Crystal  Symmetry  experiment  Theory  Volume per atom [A^3/atom]
tetragonal RhGa$_{3}$  P4$_{2}$/mnm  RhGa3 (Cmc21): volume = 15.56 Å³/atom (diffraction)  HSEsol  17